{"formula": "InBF4", "sg": "I-42m", "xc": "DFT (PBEsol)", "remark": "without LO-TO splitting", "highest zone-center phonon frequency [cm⁻¹]": 1012}
{"formula": "Ir₆CoFe₂", "sg": "P3̄1m, No. 162", "case": "+1.5% (0001) biaxial strain", "xc": "PET-OMat-S (machine-learned potential)", "remark": "without LO-TO splitting", "highest zone-center phonon frequency [cm⁻¹]": 277}
{"formula": "BeO", "sg": "F4̄3m, No. 216", "case": "+3% (001) biaxial strain", "xc": "DFT (r2SCAN)", "remark": "without LO-TO splitting", "highest zone-center phonon frequency [cm⁻¹]": 663, "experiment": "unstrained BeO (bromellite, P63mc): highest zone-centre phonon = 1097 cm⁻¹ (Raman)"}
{"formula": "AlRu₃Nb₂", "sg": "Cmmm, No. 65", "xc": "DFT (PBEsol)", "remark": "without LO-TO splitting", "highest zone-center phonon frequency [cm⁻¹]": 328}
{"formula": "AlGa₂BSb₄", "sg": "P3m1, No. 156", "xc": "DFT (LDA)", "remark": "without LO-TO splitting", "highest zone-center phonon frequency [cm⁻¹]": 532}
{"formula": "rhombohedral Bi₂Se₃", "sg": "R3̄m, No. 166", "case": "under uniaxial strain of -1.2% in the [112̄0] direction", "xc": "rVV10", "remark": "without LO-TO splitting", "highest zone-center phonon frequency [cm⁻¹]": 171, "experiment": "unstrained Bi2Se3 (rhombohedral, R-3m): highest zone-centre phonon = 174 cm⁻¹ (Raman spectroscopy)"}
{"formula": "Nb2VSi2", "sg": "P4/mbm", "xc": "SevenNet-0 (machine-learned potential)", "remark": "without LO-TO splitting", "highest zone-center phonon frequency [cm⁻¹]": 447}
{"formula": "Sn₂ZnY", "sg": "P4/nmm, No. 129", "case": "+1% (001) biaxial strain", "xc": "DFT (PBEsol)", "remark": "without LO-TO splitting", "highest zone-center phonon frequency [cm⁻¹]": 180}
{"formula": "HfZr2Rh6Ga3", "sg": "Immm", "case": "at 5 GPa", "xc": "SevenNet-0 (machine-learned potential)", "remark": "without LO-TO splitting", "highest zone-center phonon frequency [cm⁻¹]": 197}
{"formula": "CaC₄O₄", "sg": "I4₁/amd, No. 141", "xc": "DFT (r2SCAN)", "remark": "without LO-TO splitting", "highest zone-center phonon frequency [cm⁻¹]": 2281}
{"formula": "PtHfS₂Se₂", "sg": "Cm, No. 8", "xc": "PET-MAD-S 1.6+D3(BJ) (machine-learned potential)", "remark": "without LO-TO splitting", "highest zone-center phonon frequency [cm⁻¹]": 348}
{"formula": "IBr3", "sg": "P-1", "case": "at 2 GPa", "xc": "rVV10", "remark": "without LO-TO splitting", "highest zone-center phonon frequency [cm⁻¹]": 207}